With perturbation theory (r2SCAN), we obtain for ordered SnSe0.5S0.5 (space group No. 14) (temperature: 600, bands: hse06, carriers: holes, doping: 19) an ε_inf specified in the AMSET settings of 13.7.
Calculations on Na3B7O12 (space group No. 2) with r2SCAN yield a formation energy from the elements of -2.55 eV/atom.
Calculations on SnSrGeO5 (space group No. 15) with G₀W₀@r2SCAN yield a computed lowest direct QP bandgap (G0W0, before subtracting the exciton binding energy) of 5.30 eV.
With HSE06+D3, we obtain for lead metastannate (PbSnO3) (space group No. 148) a volume per atom of 16.1 Å3/atom. Experimentally, PbSnO3 (Fd-3m) has a volume of 15.39 Å³/atom (diffraction).
With r2SCAN, we obtain for Sc7Cl12 (space group No. 148) a volume per atom of 23.1 Å3/atom.
With Boltzmann equation in r2SCAN+U, with Zn's mass set to 24.3, we obtain for Mo3Zn2O8 (space group No. 186) (temperature: 300, mass of: Zn, mass: 24.3) a directionally averaged κ_L at 300 K from the r2SCAN+U phonon BTE with one element's mass altered of 12.19 W/(m·K), a κ_L along the highest-κ_L direction with one element's mass modified (BTE, r²SCAN+U, 300 K) of 14.50 W/(m·K), a lattice thermal conductivity along the least conductive direction at 300 K (BTE, r2SCAN+U, atomic mass of one element modified) of 7.58 W/(m·K), a ratio of highest to lowest directional lattice thermal conductivity at 300 K from the Boltzmann transport equation with r2SCAN+U and a modified atomic mass for one element of 1.91, an average isotopically pure lattice thermal conductivity at 300 K (BTE, r2SCAN+U, atomic mass of one element modified) of 12.65 W/(m·K) and an average frequency-normalised phonon broadening at 300 K from Boltzmann transport in r2SCAN+U with a modified mass for one element of 1.15 %.
Calculations on Sc6SbSe4 (space group No. 63) with r2SCAN+rVV10 yield a B_0 of 84 GPa.
Calculations on Cu2MgBr4 (space group I-42m) with perturbation theory (r2SCAN) yield an ε_inf specified in the AMSET settings of 3.8.